Computed values

crystal & symmetry & case & method & remark & result & measured \\
\hline
Cs$_2$HOCl & P2$_1$/m, monoclinic & - & WC & - & average electron effective mass 0.41 m_e & - \\
Te2As2S & P-1 & - & rVV10 & without LO-TO splitting & highest-frequency Γ mode without LO–TO splitting 286 cm-1 & - \\
Ga$_4$InPAs$_4$ (010) surface & Imm2, orthorhombic & film thickness 4.0 Å & DFT-r2SCAN & - & ionization potential 5.25 eV & - \\
Ni$_3$PdCo$_3$ & R3, rhombohedral & Ag-on-Pd substitution (Ag$_{Pd}$), substitution level 1/4 & DFT-PBEsol & - & electronic density of states near the Fermi level (within about 0.4 eV) 1.137 states/eV per atom; spin polarisation near the Fermi level -63.62 %; total magnetization of the cell 28.61 μB; largest local spin magnetic moment μ$_{spin}$ 1.753 μB & - \\
Ni$_2$SrP$_2$ (100) surface & I4/mmm, tetragonal & film thickness 3.9 Å & DFT-r2SCAN & - & surface energy per unit area 0.91 J m-2 & - \\
TaGa2Al & I4/mmm & - & DFT-r2SCAN & - & unit cell dimension a 3.808 angstrom; unit cell dimension c 8.530 angstrom; calculated density 9.326 g/cm^3; average nearest-neighbor distance 2.693 angstrom; minimum interatomic distance 2.693 angstrom & - \\
GaRh$_9$W$_2$ & P4/mmm, tetragonal & In-on-Ga substitution (In$_{Ga}$), substitution level 1/4 & DFT-HSE06 & - & electronic density of states near the Fermi level (within about 0.4 eV) 0.420 states/eV per atom & - \\
VBa$_2$Se$_4$ & P2$_1$/m, monoclinic & - & DFT-r2SCAN & - & volume per atom 31.0 Å3/atom & - \\
MgBaF$_4$ & Cmc2$_1$, orthorhombic & Cu-on-Mg substitution (Cu$_{Mg}$), substitution level 1/4 & vdW-DF-C09 & - & computed occupied-unoccupied gap 0.380 eV & - \\
CoNi4 & I4/m & (100) surface, 8.2 Å film & DFT-PBEsol & - & electronic density of states near the Fermi level (within about 0.2 eV) 1.435 states/eV per atom; spin polarisation near the Fermi level -75.39 %; largest local spin magnetic moment μ$_{spin}$ 1.893 μB & - \\
CuNb$_6$As$_2$ & P$\bar{6}$2m, hexagonal & - & AM05 & - & computed E$_g$ 0.00 eV & - \\
La$_8$Sb$_3$As$_2$S$_3$ & C2/m, monoclinic & - & DFT-PBEsol & - & transverse elastic wave velocity in the polycrystal 2.503 km s⁻¹; Debye temperature from elastic constants 269.6 K & - \\
SrGe$_2$ & Pnma, orthorhombic & - & DFT-PBEsol & - & computed widest gap in the density of states around E$_F$ 0.284 eV; computed occupied-unoccupied gap 0.284 eV & - \\
Ag2TlInS4 & I-4 & - & SCAN & doubtful: it includes the strain energy of another functional's geometry & formation energy per atom -0.40 eV atom⁻¹ & - \\
In$_6$AuCuPt$_4$La$_6$ & P$\bar{6}$2m, hexagonal & - & WC & doubtful: it includes the strain energy of another functional's geometry & ΔE$_{mix}$ vs. P$\bar{6}$2m La$_3$Pt$_2$CuIn$_3$ and P$\bar{6}$2m La$_3$Pt$_2$AuIn$_3$ 0.923 meV/atom & - \\
SnZn$_2$Ag$_2$ & P4/mbm, tetragonal & Li-on-Zn substitution (Li$_{Zn}$), substitution level 1/12 & DFT (LDA) & - & electronic density of states near the Fermi level (within about 0.4 eV) 0.277 states/eV per atom & - \\
CrIn$_2$O$_6$ & I$\bar{4}$2m, tetragonal & - & DFT-PBEsol & - & volume per atom 12.2 Å3/atom & - \\
RuV$_8$ & I4/mmm, tetragonal & - & BLYP & - & electronic density of states near the Fermi level (within about 0.2 eV) 1.279 states/eV per atom & - \\
Zn$_2$Ni$_9$Sb & P4/mmm, tetragonal & - & SOGGA & - & electronic density of states near the Fermi level (within about 0.4 eV) 1.082 states/eV per atom; spin polarisation near the Fermi level -30.53 %; largest local spin magnetic moment μ$_{spin}$ 0.422 μB & - \\
TaInO$_3$ (110) surface & C2/m, monoclinic & film thickness 12.5 Å & DFT-HSE06 & - & ionization potential 5.91 eV & - \\
GaInPAs & P2, monoclinic & Cd-on-In substitution (Cd$_{In}$) (site 1 of 2), substitution level 1/6 & PET-OMat-S+D3(BJ) (machine-learned potential) & - & substitution energy E$_{sub}$ 0.67 eV & - \\
InBN$_2$ & I$\bar{4}$2d, tetragonal & - & SevenNet-0+D3(BJ) (machine-learned potential) & - & formation energy per atom -0.36 eV atom⁻¹ & - \\
AgKRbP & P2$_1$/m, monoclinic & neutral Li in an interstitial position (Li$_{i}$), 32-atom supercell, elemental reference states & DFT-PBEsol & doubtful & formation energy 1.26 eV & - \\
VScO$_4$ & Cmcm, orthorhombic & - & MACE-MPA-0 (machine-learned potential) & - & volume per atom 13.7 Å3/atom & VScO4 (I41/amd): volume = 11.79 Å³/atom (296 K, diffraction) \\
BaLaAu2Zn2 & P-3m1 & - & DFT-PBEsol & - & formation energy per atom -0.58 eV atom⁻¹ & - \\
PtRhFeMg & F$\bar{4}$3m, cubic & neutral Mg-site vacancy (V$_{Mg}$), 32-atom supercell, elemental reference states & DFT-r2SCAN & - & formation energy 1.92 eV & - \\
TiSi$_2$ & P3$_2$12, trigonal & Sn-on-Si substitution (Sn$_{Si}$), substitution level 1/18 & SOGGA & - & electronic density of states near the Fermi level (within about 0.4 eV) 0.413 states/eV per atom & - \\
CaRuGa2 & Pnma & (100) surface, 3.7 Å film & DFT-PBEsol & - & work function Φ 3.82 eV & - \\
Pt$_2$YBaP$_2$ (11$\bar{2}$0) surface & P$\bar{3}$m1, trigonal & film thickness 6.2 Å & DFT-PBEsol & - & surface energy per unit area 1.25 J m-2 & - \\
Zn$_2$Pd$_8$P & P4/mmm, tetragonal & neutral Zn-site vacancy (V$_{Zn}$), simulation box of 44 atoms & GAM & - & electronic density of states near the Fermi level (within about 0.4 eV) 0.683 states/eV per atom & - \\
TiAl$_2$PbO$_6$ (001) surface & C2/c, monoclinic & film thickness 8.3 Å & HSEsol+SOC & doubtful: it includes the strain energy of another functional's geometry & surface energy per unit area 1.09 J m-2 & - \\
Pd$_6$Mg$_2$B & Fm$\bar{3}$m, cubic & - & LAK & - & electronic density of states near the Fermi level (within about 0.4 eV) 0.335 states/eV per atom & - \\